Computed values

GGA-PBE gives FeCoP (Pnma) a lattice constant a of 5.690 Å, a lattice constant b of 3.514 Å and a lattice constant c of 6.518 Å.

GGA-PBEsol predicts that Co₃Cu₂ (P3̄m1, no. 164) has a lattice constant a of 2.472 Å, a lattice constant c of 20.27 Å, a density of 9.411 g/cm³, a mean distance to the nearest neighbour of 2.434 Å, a shortest distance from Co to its first shell of neighbours of 2.403 Å and a longest distance from Co to its first shell of neighbours of 2.524 Å.

rev-vdW-DF2 predicts that MgPb₂O₃ (P4mm, no. 99) has a lattice constant a of 4.008 Å, a lattice constant c of 13.67 Å, a density of 7.361 g/cm³ and a mean distance to the nearest neighbour of 2.183 Å.

GGA-PBEsol predicts that sphalerite (zinc sulfide) (+0.75% uniaxial deformation along [111]) has a lattice constant a of 5.366 Å, a density of 4.190 g/cm³, a mean distance to the nearest neighbour of 2.322 Å, a shortest distance from Zn to its first shell of neighbours of 2.322 Å, a longest distance from Zn to its first shell of neighbours of 2.327 Å and a mean transverse strain of -0.183 %. As measured, unstrained ZnS (sphalerite 3C, F-43m) has a = 5.4 Å (cubic cell). As measured, unstrained ZnS (zinc blende, F-43m) has a density of 4.1 g/cm³ (average for mineral).

GGA-PBEsol gives Ta₃SbO₁₀ (P4mm, no. 99) (under 6 GPa pressure) a lattice constant a of 5.253 Å, a lattice constant c of 9.103 Å, a density of 5.451 g/cm³, a mean distance to the nearest neighbour of 1.881 Å, a shortest distance from O to its first shell of neighbours of 1.835 Å and a longest distance from O to its first shell of neighbours of 1.916 Å.

GGA-PBE predicts that ordered CdSe₀.₅Te₀.₅ (P3m1, no. 156) ((0001) in-plane biaxial strain of +2.4%) has a lattice constant a of 4.641 Å, a lattice constant c of 7.282 Å, a density of 5.275 g/cm³, a mean distance to the nearest neighbour of 2.755 Å, a shortest distance from Te to its first shell of neighbours of 2.854 Å and a longest distance from Te to its first shell of neighbours of 2.875 Å.

GGA-PBEsol gives Zn4S3Te (P3m1) a lattice constant a of 3.913 Å, a lattice constant c of 12.84 Å, a density of 4.734 g/cm³ and a mean distance to the nearest neighbour of 2.351 Å.

GGA-PBE gives TmNiGe2 (Immm) a lattice constant a of 4.140 Å, a lattice constant b of 8.480 Å and a lattice constant c of 15.86 Å.

GGA-PBE predicts that TiFeH2 (Cmmm) (-0.8% biaxial strain in the (001) plane) has a lattice constant a of 6.084 Å, a lattice constant b of 6.971 Å, a lattice constant c of 2.797 Å, a density of 5.920 g/cm³, a mean distance to the nearest neighbour of 1.832 Å and a shortest distance from H to its first shell of neighbours of 1.763 Å. When unstrained TiFeH2 (phase not stated) is measured, the density is 5.47 g/cm³.

GGA-PBEsol predicts that 4H-Ge (P63/mmc) has a lattice constant a of 4.005 Å, a lattice constant c of 13.13 Å, a density of 5.290 g/cm³ and a mean distance to the nearest neighbour of 2.451 Å. Measurements on it find a = 3.99, c = 13.107 Å (4-layer polytype, powder X-ray diffraction refinement). Measurements on Ge (cubic, Fd-3m) find a density of 5.323 g/cm³ (298 K).

GGA-PBEsol predicts that zinc phosphide (Pn3̄m, no. 224) has a lattice constant a of 5.619 Å, a density of 4.832 g/cm³ and a mean distance to the nearest neighbour of 2.433 Å. Experimentally, Zn3P2 (tetragonal, P42/nmc) has a density of 4.55 g/cm³ (286 K).

GGA-PBEsol gives MnCo₇ (P4/mmm, no. 123) a lattice constant a of 3.452 Å, a lattice constant c of 6.907 Å, a density of 9.429 g/cm³, a mean distance to the nearest neighbour of 2.438 Å, a shortest distance from Mn to its first shell of neighbours of 2.441 Å and a longest distance from Mn to its first shell of neighbours of 2.447 Å.

GGA-PBE predicts that ordered In₀.₅Ga₀.₅N (P3m1, no. 156) ((112̄0) in-plane biaxial strain of -1.5%) has a lattice constant a of 3.371 Å, a lattice constant c of 5.478 Å, a density of 6.462 g/cm³, a mean distance to the nearest neighbour of 2.001 Å, a shortest distance from Ga to its first shell of neighbours of 1.931 Å and a longest distance from Ga to its first shell of neighbours of 2.049 Å.

GGA-PBE predicts that SrCu₂O₃ (Cmmm, no. 65) ((001) in-plane biaxial strain of -1%) has a lattice constant a of 3.941 Å, a lattice constant b of 11.46 Å, a lattice constant c of 3.581 Å, a density of 5.392 g/cm³, a mean distance to the nearest neighbour of 2.020 Å and a shortest distance from Cu to its first shell of neighbours of 1.893 Å. As measured, SrCu2O3 (Cmmm) has a = 3.931, b = 11.563, c = 3.493 Å (powder, diffraction, on the paper's own axes).

GGA-PBEsol predicts that HfGe₂Si₃N₈ (Pm, no. 6) ((100) in-plane biaxial strain of -0.8%) has a lattice constant a of 7.840 Å, a lattice constant b of 3.021 Å, a lattice constant c of 7.772 Å, a density of 5.207 g/cm³, a mean distance to the nearest neighbour of 1.775 Å and a shortest distance from Hf to its first shell of neighbours of 1.951 Å.

GGA-PBE predicts that ordered Hf₀.₅Ti₀.₅O₂ (P2/c, no. 13) (+1% uniaxial deformation along [001]) has a lattice constant a of 4.750 Å, a lattice constant b of 5.612 Å, a lattice constant c of 5.131 Å, a density of 7.056 g/cm³, a mean distance to the nearest neighbour of 1.948 Å and a shortest distance from Ti to its first shell of neighbours of 1.902 Å. Measurements on unstrained Hf0.5Ti0.5O2 (Pbcn) find a density of 7.21 g/cm³.

GGA-PBE predicts that CdHgBe₃Se₅ (Imm2, no. 44) (+2.4% uniaxial deformation along [100]) has a lattice constant a of 3.966 Å, a lattice constant b of 3.870 Å, a lattice constant c of 28.77 Å, a density of 5.528 g/cm³, a mean distance to the nearest neighbour of 2.362 Å and a shortest distance from Hg to its first shell of neighbours of 2.672 Å.

r²SCAN gives TiPtSi (Pnma, no. 62) ((100) in-plane biaxial strain of -1.2%) a lattice constant a of 6.424 Å, a lattice constant b of 3.751 Å, a lattice constant c of 7.261 Å, a density of 10.29 g/cm³, a mean distance to the nearest neighbour of 2.452 Å and a shortest distance from Ti to its first shell of neighbours of 2.621 Å. In experiments on TiPtSi (Pnma), a = 6.336, b = 3.802, c = 7.337 Å (powder XRD, on the paper's own axes).

GGA-PBE predicts that ZrSi₅N₈ (Pm, no. 6) has a lattice constant a of 7.830 Å, a lattice constant b of 3.004 Å, a lattice constant c of 7.881 Å, a density of 3.491 g/cm³, a mean distance to the nearest neighbour of 1.761 Å and a β of the conventional cell of 118.1 °.

GGA-PBEsol gives SnGeO4 (Cmmm) (+1% biaxial strain in the (001) plane) a lattice constant a of 6.515 Å, a lattice constant b of 6.628 Å, a lattice constant c of 3.040 Å, a density of 6.461 g/cm³, a mean distance to the nearest neighbour of 1.938 Å and a shortest distance from Sn to its first shell of neighbours of 2.036 Å.

GGA-PBEsol predicts that Fe2RuGa (Fm-3m) has a lattice constant a of 5.828 Å, a density of 9.481 g/cm³ and a mean distance to the nearest neighbour of 2.523 Å.

PBE+D3(BJ) predicts that InSbTe₃ (R3m, no. 160) (-1% uniaxial deformation along [112̄0]) has a lattice constant a of 4.273 Å, a lattice constant c of 29.30 Å, a density of 6.702 g/cm³, a mean distance to the nearest neighbour of 2.978 Å, a shortest distance from In to its first shell of neighbours of 2.906 Å and a longest distance from In to its first shell of neighbours of 3.120 Å.

r²SCAN gives CaF2-type cobalt disilicide (under 2 GPa pressure) a lattice constant a of 5.296 Å, a density of 5.146 g/cm³, a mean distance to the nearest neighbour of 2.293 Å, a shortest distance from Co to its first shell of neighbours of 2.293 Å, a longest distance from Co to its first shell of neighbours of 2.293 Å and a change in volume of -0.970 %. In experiments on CoSi2 (cubic, Fm-3m) at ambient pressure, the density is 4.94 g/cm³ (theoretical density). In experiments on CoSi2 (fluorite type, Fm-3m) at ambient pressure, a = 5.376 Å.

GGA-PBE gives Bi₃Sb (Cm, no. 8) (+2.25% uniaxial deformation along [100]) a lattice constant a of 8.605 Å, a lattice constant b of 4.528 Å, a lattice constant c of 7.807 Å, a density of 8.614 g/cm³, a mean distance to the nearest neighbour of 3.042 Å and a shortest distance from Sb to its first shell of neighbours of 3.017 Å.